First-principles data

[PBEsol] IrGe (P6₃/mmc): bulk modulus = 210 GPa
[mBEEF] Sr2MgGa7 (P-4m2): N(E) within ~0.4 eV of EF = 0.254 states/eV per atom
[r²SCAN] NbMo₂Co₃ (P-6m2): net magnetization = 0.45 μ_B/atom
[PBEsol] GeSe₂ (germanium diselenide) (I-42d): theoretical bandgap = 1.30 eV; vs expt.: GeSe2 (P21/c): band gap = 2.74 eV (at an unstated temperature)